DFT results

| compound | space group | theory | result | measured |
|---|---|---|---|---|
| CaNi2Cu3 | Cmmm | DFT (r2SCAN) | volume 14.1 Å³ per atom | - |
| HfBe2 | P6/mmm | DFT-PBEsol | bulk modulus 132 GPa | - |
| AlSe | R3m | DFT (r2SCAN) | formation energy -0.84 eV per atom | - |
| kesterite-type Cu2ZnSnS4 | - | r2SCAN+rVV10 | formation energy -0.57 eV per atom | formation enthalpy = -467.6 kJ/mol |
| Cd4Te3S | P-4m2 | r2SCAN+rVV10 | calculated band gap 1.04 eV | - |
| Hf4GaN2(10-10) slab | P6_3/mmc | DFT (r2SCAN) | work function 3.87 eV | - |
| LaY2TaO7 | Cmcm | r2SCAN+rVV10 | shear modulus 94 GPa; Young's modulus 239 GPa | - |
| Cr8O21 | P1 | r2SCAN+U | density 3.07 g/cm³; energy above competing phases 37 meV/atom | - |
| Sr6In2N | Fm-3m | Meep, on r2SCAN | wire-grid extinction ratio at 193 nm 1.7 dB; wire-grid transmittance at 193 nm 14 % | - |
| Ti3VMo(21-1) slab | P2_1/m | DFT (r2SCAN) | work function 4.37 eV | - |
| Cd3O2S | Cc | r2SCAN's bands fitted to HSE06's (with spin-orbit coupling) | band gap of the bands used, in HSE06 with spin-orbit coupling 1.14 eV | - |
| hcp Tm(10-10) slab | P6_3/mmc | r2SCAN+rVV10 | surface energy 1.34 J/m² | - |
| Mg2CoH5 | P4/nmm | hybrid DFT (HSE06) | calculated least direct gap 2.61 eV | - |
| FeNi2B | Pnma | DFT (r2SCAN) | width of the hyperbolic range of photon energy 0.00 eV; chroma C* 4; lightness L* 81; redness a* -1; yellowness b* 4; least plasma energy over polarisations 2.49 eV | - |
| KNiSbO4 | Cm | r2SCAN+U | bulk modulus 76 GPa | - |
| Y2ScS3 | P-3m1 | DFT (r2SCAN) | contrast of the reflectance between polarisations at 633 nm 2 points | - |